DFT results

Task: estimate the DFT (PBEsol) result for hexagonal intermetallic TaWMo$_{2}$Co$_{12}$ (P$\bar{6}$m2, #187).
Answer: net moment 0.15 μB per atom

Task: estimate the GW (G₀W₀@r²SCAN) result for a nanosheet of Sn$_{2}$SeTe (+2% in-plane biaxial strain).
Answer: calculated smallest direct gap 1.927 eV

Task: estimate the DFT (PBEsol) result for tetragonal neptunium ruthenium silicide NpRu$_{2}$Si$_{2}$ (I4/mmm, #139).
Answer: volume 16.1 Å³ per atom
As measured, it has a volume of 16.33 Å³/atom (diffraction).

Task: estimate the DFT (r2SCAN) result for tetragonal tungsten titanium oxide WTiO$_{4}$ (I4$_{1}$md, #109) ((001) biaxial strain, ε = +0.8%).
Answer: lattice constant a 6.778 Å, lattice constant c 5.757 Å, density 7.426 g/cm³, mean distance to the nearest neighbour 1.973 Å, shortest distance from Ti to its first shell of neighbours 1.972 Å and longest distance from Ti to its first shell of neighbours 2.092 Å

Q: What does DFT-LDA give for tetragonal carbon disulfide (P4$_{2}$/mnm, #136)?
A: The mean electron mass is 0.82 electron masses.

Q: What does WC give for cubic rubidium chromium telluride Rb$_{3}$CrTe$_{4}$ (I$\bar{4}$3m, #217) ((001) biaxial strain, ε = -1%)?
A: The calculated band gap is 0.00 eV.

Task: estimate the DFT (PBEsol) result for Mn3FeCo2Ni6 (Pmm2).
Answer: density 8.920 g/cm³, mean distance to the nearest neighbour 2.424 Å, lattice constant a 3.544 Å, lattice constant b 4.902 Å, lattice constant c 7.401 Å and mean distance from the Co site to its 12 nearest neighbours 2.465 Å

Task: estimate the BEEF-vdW result for RhNiAgIn3 (Amm2).
Answer: volume 18.1 Å³ per atom

Task: estimate the DFT (r2SCAN) result for orthorhombic intermetallic CaIrSn$_{2}$ (Cmcm, #63).
Answer: longest distance from Ir to its first shell of neighbours 3.229 Å

Task: estimate the DFT (PBEsol) result for trigonal FeSb$_{2}$O$_{6}$ (P$\bar{3}$1m, #162) (ordered P$\bar{3}$1m structure with 33% unlike-atom pairs) (remark: doubtful).
Answer: energy relative to the P-31m order with 67% unlike pairs -8.507 meV/atom

Q: What does DFT (PBEsol) give for trigonal intermetallic PdAuAgSn$_{2}$ (P3m1, #156)?
A: The bulk modulus is 103 GPa.

Task: estimate the DFT-LDA result for monoclinic GeWS$_{2}$Se$_{2}$ (C2/m, #12).
Answer: density of states within about 0.2 eV of the Fermi level 0.440 states/eV per atom

Task: estimate the HISS result for V4ZnAlC2 (P-6m2) (+3% uniaxial strain along [1-100], other dimensions held).
Answer: calculated band gap 0.00 eV

Q: What does PBEsol+D3(BJ) give for InGeTe3 (R-3)?
A: The calculated smallest direct gap is 0.575 eV.

Q: What does PET-OMAD-S (machine-learned potential) give for orthorhombic intermetallic V$_{3}$Ga$_{3}$Al$_{2}$ (Pmmm, #47)?
A: The volume is 13.9 Å³ per atom.

Task: estimate the PBEsol+U result for trigonal cesium lanthanum zinc fluoride CsLaZnF$_{6}$ (P312, #149).
Answer: mean electron mass 0.62 electron masses

Q: What does PET-OMat-S (machine-learned potential) give for orthorhombic tungsten vanadium oxide WV$_{3}$O$_{8}$ (Cmmm, #65)?
A: The shear modulus (Hill average) is 81.46 GPa, the Young's modulus (Hill average) is 213.6 GPa, the Poisson's ratio (Hill average) is 0.311, the longitudinal speed of sound in a polycrystal is 7.137 km/s, the transverse speed of sound in a polycrystal is 3.736 km/s and the elastic Debye temperature is 559.2 K.

Q: What does r²SCAN+rVV10 give for hexagonal lutetium nickel silicide LuNi$_{3}$Si$_{2}$ (P6/mmm, #191) ((0001) biaxial strain, ε = +1.5%)?
A: The density of states within about 0.2 eV of the Fermi level is 0.576 states/eV per atom.

Task: estimate the DFT (PBEsol) result for Fe₂PtNiN (P4/mmm, No. 123) (under an applied pressure of 10 GPa).
Answer: elastic constant C13 197.5 GPa, elastic constant C33 498.7 GPa, elastic constant C44 101.5 GPa, largest spin moment on one atom 2.354 μB, Poisson's ratio (Hill average) 0.324 and longitudinal speed of sound in a polycrystal 6.064 km/s

Q: What does r²SCAN+SOC give for monoclinic Sc$_{6}$Bi$_{2}$SbTe$_{3}$ (C2/m, #12)?
A: The volume is 26.0 Å³ per atom.

Task: estimate the PBEsol+D3(BJ) result for HBr phase III (Cmc21).
Answer: mean electron mass 0.36 electron masses

Task: estimate the MACE-MPA-0 (machine-learned potential) result for tetragonal platinum palladium arsenide PtPd$_{5}$As (P4/mmm, #123).
Answer: elastic constant C44 61.47 GPa, Poisson's ratio (Hill average) 0.350, longitudinal speed of sound in a polycrystal 4.413 km/s, transverse speed of sound in a polycrystal 2.122 km/s and elastic Debye temperature 281.6 K

Q: What does DFT (PBEsol) give for rhombohedral PbGeSe$_{2}$ (R$\bar{3}$m, #166)?
A: The volume is 24.8 Å³ per atom.

Q: What does DFT-LDA give for trigonal Mg$_{2}$Sc$_{2}$S$_{3}$Te$_{2}$ (P$\bar{3}$m1, #164)?
A: The mean electron mass is 1.57 electron masses.